Calculated properties

CoCaF4(001) surface in I4_1/a, 10.9 Å slab; HISS; electron affinity 1.98 eV
AlNi2Ti in P6_3/mmc; r2SCAN+rVV10; density of states within about 0.4 eV of the Fermi level 0.631 states/eV per atom
ScAuSnS2Se in Cmcm, Cl substituting for Se, 1 in 6; HSE06 hybrid DFT (remark: doubtful); substitution energy -0.03 eV
IrV3TiZr in R3m; r2SCAN+SOC; volume 15.7 Å³ per atom
PtS in P42/mmc, under +1.5% of biaxial strain in the (001) plane; DFT (PBEsol); computed widest gap near the Fermi level 0.482 eV; computed gap between filled and empty levels 0.482 eV [experimental value: unstrained PtS (P42/mmc): band gap = 0.64 eV (thermal gap)]
AuSrP in I4_1md; SG4; density of states within about 0.2 eV of the Fermi level 0.273 states/eV per atom
Al9WNbTi in Cm, niobium-site molybdenum (Mo_{Nb}), on 1 of 5 sublattice sites; HSE06 hybrid DFT; density of states within about 0.4 eV of the Fermi level 0.143 states/eV per atom
AlAuNb(11-20) surface in P-6m2, 6.6 Å slab; DFT (PBEsol); density of states within about 0.2 eV of the Fermi level 0.862 states/eV per atom
Ir3Mn2CrTi6 in Cmmm; PET-OMat-S (machine-learned potential); volume 14.2 Å³ per atom
SrAu2Sn2 in P21/m, (010) surface, 4.6 Å film; HSEsol; computed band gap 0.00 eV
MoWZrN2 in Cc, neutral interstitial boron atom (B_{i}), 30-atom host supercell, chemical potentials taken from the elemental phases; r2SCAN meta-GGA; defect formation energy 0.45 eV
Co6Pd in P-3m1; rVV10; energy of formation 0.06 eV per atom
Sn2Ag2La in I4/mmm; r2SCAN meta-GGA; density of states within about 0.4 eV of the Fermi level 0.269 states/eV per atom
Mg2CdHgTe2Se2 in P1; r2SCAN meta-GGA; mean distance from Se to its 4 nearest neighbours 2.638 Å
In4Se3S in P6_3mc, selenium-site bismuth (Bi_{Se}) (site 3 of 3), on 1 of 18 sublattice sites; r2SCAN+D3(BJ); lattice constant a 3.992 Å; lattice constant c 33.71 Å; mean distance from the doped site to its 3 nearest neighbours 2.888 Å; change in volume per atom 0.951 %
In2Rh4LaCa(11-20) surface in P-6m2, 9.1 Å slab; DFT (PBEsol); work function 3.61 eV
PdV(100) surface in P4/nmm, 13.8 Å slab; DFT (PBEsol); surface energy 2.36 J/m²
BSe in R3m, 2D form, 4-layer stack; TASK; ionization potential 5.22 eV
TiWHf2O8(100) surface in Cmm2, 10.0 Å slab; HSE06 hybrid DFT; largest spin moment on one atom 0.921 μB
Pt2Sn3S10 in C2/m, sulfur-site arsenic (As_{S}) (site 1 of 5), on 1 of 30 sublattice sites; DFT-LDA (remark: doubtful: it includes the strain energy of another functional's geometry); substitution energy 2.07 eV
NbMg4SbAs6 in Cm; HSE06 hybrid DFT; median energy of the optical transitions 3.559 eV
ZnCd5SeTe5 in Cm, neutral interstitial selenium (Se_{i}), 36-atom host supercell, chemical potentials taken from the elemental phases; r2SCAN meta-GGA; defect formation energy 0.49 eV
Zn2Ca2SiGe in P-6m2, neutral vacancy on the zinc sublattice (V_{Zn}) (next to 3 Si), 24-atom host supercell, chemical potentials taken from the elemental phases; rMS-RPBEl (remark: doubtful: it includes the strain energy of another functional's geometry); defect formation energy 1.38 eV
Ta5Rh4Pt in P4/mmm, (101) surface, 5.6 Å film; r2SCAN meta-GGA; work function 4.25 eV
chalcopyrite BeGeAs2; WC; hole mass (harmonic mean over directions) 0.171 m_e
Cu4Pt5 in I4/mmm; DFT (PBEsol); density of states within about 0.2 eV of the Fermi level 0.942 states/eV per atom; shear modulus (Hill average) 66.46 GPa; Young's modulus (Hill average) 182.0 GPa; elastic constant C11 363.5 GPa; elastic constant C12 150.2 GPa; elastic constant C13 198.5 GPa
Zn4CdMg2O7 in R3m; DD-PBE0; computed widest gap near the Fermi level 2.653 eV; computed gap between filled and empty levels 2.653 eV
InGa2AlSe6 in C2/c, (001) surface, 9.8 Å film; DFT (PBEsol); computed smallest direct gap 1.254 eV
Cu2Fe2Zr3P4 in P-3m1, zirconium-site tantalum (Ta_{Zr}) (next to 6 Cu and 6 P), on 1 of 9 sublattice sites; r2SCAN meta-GGA; substitution energy 2.32 eV
Sc3Sb2S in P-3m1; SevenNet-l3i5 (machine-learned potential); lowest optical phonon at the zone centre (negative if imaginary) 80.36 cm⁻¹
Ga2Te5 in I4/m; MN15; computed widest gap near the Fermi level 2.924 eV; computed gap between filled and empty levels 2.924 eV [experimental value: Ga2Te5 (I4/m): smallest direct gap = 1.36 eV (film, optical absorption corrected for scattering)]
Sc4TeSe in Cmcm; PET-OMat-S (machine-learned potential); bulk modulus 72 GPa